Pt2 S2 Se4 Zr1 in #12, lattice parameters set to ZrSn₂S₂Se₄ values / rVV10 (remark: without LO-TO splitting) / top optical phonon: 300 cm⁻¹
Sc4PAsBi2 in P2/m, at 0.5 GPa / PBEsol (remark: without LO-TO splitting) / top optical phonon: 303 cm⁻¹
Ba1 Cu2 S2 in #141, (001) in-plane biaxial strain of -3% / PBEsol (remark: without LO-TO splitting) / top optical phonon: 402 cm⁻¹
Au1 In2 Sb1 Te2 in #119 / rev-vdW-DF2 (remark: without LO-TO splitting) / top optical phonon: 169 cm⁻¹
PbFCl-type BaFI / PBEsol (remark: without LO-TO splitting) / top optical phonon: 245 cm⁻¹
Mg2Si in Fm-3m / r2SCAN (remark: without LO-TO splitting) / top optical phonon: 286 cm⁻¹ [measured: highest zone-centre phonon = 267 cm⁻¹ (at 300 K)]
Cs1 Er1 S2 in #166 / PBEsol (remark: without LO-TO splitting) / top optical phonon: 259 cm⁻¹
Sn4PbTe5 in I4 / LDA (remark: without LO-TO splitting) / top optical phonon: 108 cm⁻¹
Ag3SO4F in P-43m / r2SCAN+D4 (remark: without LO-TO splitting) / top optical phonon: 1059 cm⁻¹
MoP₂ (molybdenum diphosphide) in #12 / HSE06 (remark: without LO-TO splitting) / top optical phonon: 511 cm⁻¹
Cd1 Mg2 Se4 Zn1 in #111, lattice parameters set to Mg₂CdZnS₄ values / PBEsol (remark: without LO-TO splitting) / top optical phonon: 369 cm⁻¹
Cu4S3O in I-42m / r2SCAN (remark: without LO-TO splitting) / top optical phonon: 394 cm⁻¹
Cs2PbSb2 in Ibam / PET-OMat-S (machine-learned potential) (remark: without LO-TO splitting) / top optical phonon: 133 cm⁻¹
Au2Ga2S3Se in C2, on the lattice of Ag2Ga2S3Se / HSE06 (remark: without LO-TO splitting) / top optical phonon: 348 cm⁻¹
Al4 Cu5 Hf1 in #123 / PBEsol (remark: without LO-TO splitting) / top optical phonon: 332 cm⁻¹
2H-SnS2 in P-3m1, at 4.5 GPa / rev-vdW-DF2 (remark: without LO-TO splitting) / top optical phonon: 335 cm⁻¹ [measured: SnS2 (P-3m1) at ambient pressure: highest zone-centre phonon = 339 cm⁻¹ (single crystal, room-temperature far-infrared reflectivity)]
ordered ZnS₀.₅Te₀.₅ in #156, +1% axial strain in the [112̄0] direction / HSE06 (remark: without LO-TO splitting) / top optical phonon: 324 cm⁻¹
As1 Ca1 Ge1 Ru2 in #107, (100) in-plane biaxial strain of -0.5% / r2SCAN (remark: without LO-TO splitting) / top optical phonon: 287 cm⁻¹
I6 K2 La1 Tl1 in #146 / PBEsol (remark: without LO-TO splitting) / top optical phonon: 130 cm⁻¹
Cr3Ge in Pm-3n, -2% biaxial strain in the (001) plane / HSE06 (remark: without LO-TO splitting) / top optical phonon: 371 cm⁻¹
Ni2Al in Cmc21 / PBEsol (remark: without LO-TO splitting) / top optical phonon: 371 cm⁻¹
Ge2 La1 Mg1 in #123, lattice parameters set to MgLaSn₂ values / optPBE-vdW (remark: without LO-TO splitting) / top optical phonon: 161 cm⁻¹
δ-tungsten mononitride in #187, shear strain of +2.25% between the [0001] and [11̄00] directions / PBEsol (remark: without LO-TO splitting) / top optical phonon: 512 cm⁻¹
ordered Hf₀.₅Ti₀.₅Al in #123, shear strain of +1.5% between the [001] and [110] directions / PET-MAD-S 1.6 (machine-learned potential) (remark: without LO-TO splitting) / top optical phonon: 318 cm⁻¹